Simulation summary

Formula; Symmetry; System; Functional; Remark; Result; experiment
W2V2S7Se; Pm; -; r²SCAN+rVV10; -; total magnetic moment per atom 0.15 μB/atom; -
In2ScAlO6; Cm; -2% [100] uniaxial strain; LDA; -; me* 0.29 mₑ; -
Se; P3_121; -; LDA; -; average volume per atom 22.8 A^3/atom; volume = 26.10 Å³/atom (diffraction)
Co3PdB2; Fmm2; +1.5% [001] uniaxial strain; RPBE; -; "mean density of states in a window of roughly ±0.2 eV centred on EF 1.168 states/eV per atom; near-EF spin polarization -58.01 %; maximum local spin moment 1.084 μB"; -
CdZnSe2; P3m1; -0.5% biaxial strain parallel to (0001); GGA-PBE; -; theoretical minimum direct band gap 0.639 eV; unstrained CdZnSe2 (alloy, F-43m): band gap = 2.1 eV (experimental value quoted from Adachi's 2009 compilation)
B20 CoGe; -; -; TPSS; -; theoretical band gap Eg 0.00 eV; band gap = 0 eV (metallic, no gap)
Mg3CuO4; Pm-3m; -; optB88-vdW; -; mean density of states in a window of roughly ±0.2 eV centred on EF 0.169 states/eV per atom; -
Zr3O; R32; -; LDA; -; mean density of states in a window of roughly ±0.4 eV centred on EF 0.670 states/eV per atom; -
Ta5MoC6; C2/m; P = 5 GPa; GGA-PBE; -; mean density of states in a window of roughly ±0.4 eV centred on EF 0.339 states/eV per atom; -
bixbyite Y2O3; -; +2.4% biaxial strain parallel to (001); GGA-PBEsol; -; "strain-induced change in total energy 10.60 meV per atom; average in-plane stress (σxx + σyy)/2 (tensile > 0) 4.885 GPa"; -
TiSiO4; I-4; -; rigid-ion Morse (force field); -; "Hill-averaged shear modulus GH 34.39 GPa; polycrystalline Young's modulus (Hill) 93.32 GPa; polycrystalline Poisson's ratio ν (Hill average) 0.357; polycrystalline longitudinal elastic wave velocity vl 8.934 km/s; vt (polycrystal) 4.216 km/s; Debye temperature derived from elastic moduli 520.2 K"; -
LaLuO3; I4/mcm; -; SevenNet-0 (machine-learned potential); -; heat of formation -3.48 eV atom⁻¹; -
SnSiGe2; P-4m2; +1% biaxial strain in the (001) plane; GGA-PBE; -; "strain-induced change in total energy 1.616 meV per atom; average in-plane stress (σxx + σyy)/2 (tensile > 0) 1.037 GPa"; -
Hg2Mn2N; Cmmm; -; AM05; doubtful: it includes the strain energy of another functional's geometry; heat of formation 0.54 eV atom⁻¹; -
antifluorite Rb2Te; Fm-3m; -; GGA-PBEsol; without LO-TO splitting; highest optical phonon frequency at Γ 83 1/cm; -
PbSnO2; R3m; -; GGA-PBE; without LO-TO splitting; highest optical phonon frequency at Γ 414 1/cm; -